Simulation summary

At the GGA-PBEsol level, Mo₃Rh [Pm3̄n, cubic] shows a bulk modulus B_0 of 285 GPa.
At the r²SCAN level, Fe2CoGa [F-43m] shows a net magnetization of 1.59 μB per atom. Experimentally, Fe2CoGa (L2_1, Fm-3m) has a saturation moment per atom of 1.27 μB.
According to vdW-DF-C09, BiCo₂In₂Ni₂Sb [Pm, monoclinic] ((2,2) superlattice) has an E_form of 0.10 eV per atom.
At the r2SCAN+SOC level, Cu₅MoRhTa [Amm2, orthorhombic] ((1,1) superlattice) shows a density of states N(E) averaged over approximately E_F ± 0.4 eV of 0.720 states/eV per atom.
According to LDA, Hf4MnFeIr2 [P4/mmm] (1 + 1 superlattice) has a density of states N(E) averaged over approximately E_F ± 0.4 eV of 0.587 states/eV per atom, a spin polarization around the Fermi energy of 12.84 %, a maximum site-projected spin moment of 0.827 Bohr magnetons, an E_MAE (easy axis > 0) of 0.006 meV/atom, a K_u of 0.063 MJ/m³ and an orbital contribution to the magnetic moment of the most magnetic element of 0.026 Bohr magnetons.
According to r²SCAN, CsRbAg2Cd2Se4 [P-4m2] (1 + 1 superlattice) has an E_form of -0.83 eV per atom.
At the HSE06 level, AlNi₂ [I4/mcm, tetragonal] shows an E_form of -0.22 eV per atom.
At the MS1 level, CoMn₃ [P6̄m2, hexagonal] shows a density of states N(E) averaged over approximately E_F ± 0.4 eV of 1.173 states/eV per atom.
At the r2SCAN+rVV10 level, TiTaWCo [F-43m] shows a volume per atom of 14.8 Å^3/atom.
According to GGA-PBEsol, perovskite-type RbNbO3 [Amm2] has a volume per atom of 13.4 Å^3/atom. As measured, it has a volume of 13.63 Å³/atom (300 K, diffraction).
At the LDA level, an isolated sheet of Ag₂BrI (bilayer, 180° twist, I above a hollow site) (remark: doubtful) shows an E_vac − E_VBM of 6.24 eV.
According to GGA-PBEsol, Ag₂HfTi [P2₁/m, monoclinic] ((2,2) superlattice) (remark: doubtful: the average over energy may be far from the value at the Fermi level itself, and can even change the other way) has a density of states N(E) averaged over approximately E_F ± 0.4 eV of 0.525 states/eV per atom.
According to r²SCAN, LaCmBr6 [P-6] (remark: doubtful) has an average electron effective mass of 7.33 m_0.
At the HSE06 level, GeLa₂Lu₂OSi [P4/mmm, tetragonal] ((2,2) superlattice) shows a volume per atom of 23.4 Å^3/atom.
At the AM05 level, BNiRh₂Sc [P4/mmm, tetragonal] (remark: doubtful: the average over energy may be far from the value at the Fermi level itself, and can even change the other way) shows a density of states N(E) averaged over approximately E_F ± 0.4 eV of 0.179 states/eV per atom.
According to TPSS, FeMgPt₂ [Pmmm, orthorhombic] has a net magnetization of 0.92 μB per atom.
At the HSE06 level, Ge₃MoSiW [Amm2, orthorhombic] ((1,1) superlattice) shows a density of states N(E) averaged over approximately E_F ± 0.4 eV of 0.105 states/eV per atom, a Hill shear modulus of 176.3 GPa, a polycrystalline Young's modulus (Hill) of 410.4 GPa, a Γ-point frequency of the computational cell's topmost phonon branch of 361.4 cm^-1, a ν_VRH of 0.164 and an isotropic aggregate V_P of 6.609 km s⁻¹.
At the PET-OMat-S (machine-learned potential) level, CuNiRh₄W₂ [P4/nmm, tetragonal] ((2,2) superlattice) shows an E_form of -0.18 eV per atom.
According to MACE-MPA-0 (machine-learned potential), Hg2Cd2S2TeSe [R3m] (1 + 1 superlattice) has an E_form of -0.35 eV per atom.
At the r²SCAN level, Al₂AsSb [Cmmm, orthorhombic] ((3,3) superlattice) shows a strong-absorption onset (α = 10 μm⁻¹) of 2.662 eV, a reflectivity at 589 nm of 31.86 %, a n(589 nm) of 3.589, an optical extinction coefficient at a wavelength of 589 nm of 0.083, a n(193 nm) of 1.005 and an optical extinction coefficient at a wavelength of 193 nm of 2.462.
At the GGA-PBEsol level, FeNi₄ [I4/m, tetragonal] shows a volume per atom of 10.5 Å^3/atom.
At the TPSS level, delafossite CuAlO2 [R-3m] shows an average electron effective mass of 0.69 m_0.
At the GGA-PBEsol level, AlMgY₄Zn₂ [P4/mmm, tetragonal] ((1,1) superlattice) shows a volume per atom of 23.2 Å^3/atom.
According to MACE-MPA-0 (machine-learned potential), RhTa [Pmma, orthorhombic] has an E_form of -0.46 eV per atom.
According to HISS, MoNi₃Pd₄ [P4̄m2, tetragonal] has a density of states N(E) averaged over approximately E_F ± 0.4 eV of 0.491 states/eV per atom.
According to HSE06, In₂Rh [Fm3̄m, cubic] has a theoretical electronic band gap of 0.00 eV.
According to HSE03, a sheet of NbS2H has an E_vac − E_VBM of 7.09 eV.
According to HSE06, BrFK [I4/mmm, tetragonal] has a theoretical electronic band gap of 3.37 eV.
At the r²SCAN level, Al₂CrMnV₄ [P4̄m2, tetragonal] ((1,1) superlattice) shows a mass density of 5.911 g/cm^3, an average nearest-neighbor distance ⟨d_NN⟩ of 2.395 Å, a unit cell dimension a of 4.655 Å, a cell length c of 4.727 Å, an average distance from Mn to its 14 nearest neighbors of 2.714 Å and an average distance from Cr to its 14 nearest neighbors of 2.714 Å.
At the r²SCAN level, AlCo₂CuGaTi [Pmc2₁, orthorhombic] ((2,2) superlattice) shows a volume per atom of 12.4 Å^3/atom.
According to r²SCAN, Co₄GaGe₂Li [P4/nmm, tetragonal] ((2,2) superlattice) (remark: doubtful) has a volume per atom of 11.3 Å^3/atom.
According to evGW0@r2SCAN, LaYAl2O6 [P4/mmm] (1 + 1 superlattice) has a reflectivity at 589 nm of 10.94 %, a n(589 nm) of 1.988 and an optical extinction coefficient at a wavelength of 589 nm of 0.000.